Q: What does SevenNet-0 (machine-learned potential) give for Sn2Ge3C7 (#156) (remark: doubtful: it relaxed to a cell whose proportions differ from the given one's by over 8%; without LO-TO splitting)?
A: The highest Γ-point phonon frequency is 1516 cm-1.

Q: What does PBE+U give for Fe4CdO7 (#15)?
A: The mean atomic volume is 14.4 Å3/atom.

Task: estimate the r2SCAN result for face-centered cubic Pd.
Answer: mean atomic volume 15.0 Å3/atom
In the lab, it shows a volume of 14.75 Å³/atom (diffraction).

Q: What does SevenNet-0 (machine-learned potential) give for CuCsO2 (#63)?
A: The E_f is -1.04 eV per atom.

Q: What does PBE give for ordered Mg0.5Cd0.5Te (#156) (remark: doubtful)?
A: The average ε∞ is 6.819 and the mean long-wavelength refractive index is 2.611.

Task: estimate the r2SCAN result for PbSiH8 (#38).
Answer: mean density of states in a window of roughly ±0.2 eV centred on EF 0.136 states/eV per atom

Q: What does PBEsol give for EuTiO3 (Pm-3m) (at 12 GPa) (remark: doubtful)?
A: The mean density of states in a window of roughly ±0.2 eV centred on EF is 0.691 states/eV per atom and the spin polarisation in the vicinity of the Fermi level is 74.03 %.

Q: What does PET-OMat-S (machine-learned potential) give for Sn3CGe2 (P3m1)?
A: The Voigt–Reuss–Hill shear modulus is 27.87 GPa, the isotropic Young's modulus in the Voigt–Reuss–Hill (VRH) scheme is 71.09 GPa, the second-order elastic constant C11 is 87.44 GPa, the second-order elastic constant C12 is 35.59 GPa, the second-order elastic constant C13 is 28.91 GPa and the second-order elastic constant C33 is 114.8 GPa.